{"compound": "cubic CsO4Cl", "space_group": "F-43m", "system": "+3.6% biaxial strain in the (111) plane", "method": "DFT-PBE", "unit-cell parameter a [Å]": 8.182, "crystallographic density Dx [g/cm³]": 2.828, "average distance from each atom to its closest neighbor [Å]": 1.789, "minimum first-shell distance around Cs [Å]": 3.402, "longest Cs bond length in the first coordination shell [Å]": 3.505, "strain perpendicular to the (111) plane [%]": -3.757, "experimental value": "unstrained CsO4Cl (Pnma): density = 3.327 g/cm³ (298 K); unstrained CsO4Cl (cubic KClO4 type, F-43m): a = 7.97 Å (form stable above about 220 C)"}
{"compound": "tetragonal HfAl2PbO6", "space_group": "P4/mmm", "method": "DFT-PBEsol", "average volume per atom [Å³/atom]": 10}
{"compound": "hexagonal WZrN2", "space_group": "P-6", "system": "biaxially strained by -0.5% in the (10-10) plane", "method": "MACE-MPA-0 (machine-learned potential)", "average volume per atom [Å³/atom]": 12}
{"compound": "Ba2CoMoO6", "space_group": "Fm-3m", "method": "WC", "N(E) within ~0.2 eV of EF [states/eV per atom]": 0.456, "spin polarization around the Fermi energy [%]": -100, "largest on-site spin moment [Bohr magnetons]": 2.578, "experimental value": "ordered moment = 2 μB (for Co, 4 K, neutron diffraction)"}